According to r2SCAN meta-GGA, Hf3Sn2 (No. 127) has an average volume per atom of 22 Å3/atom.
According to HSE06 hybrid DFT, FeB-type titanium monoboride ([100] axis strained uniaxially by +4.5%) has an average volume per atom of 11 Å3/atom. Experiment gives unstrained TiB (Pnma) a volume of 10.67 Å³/atom (diffraction).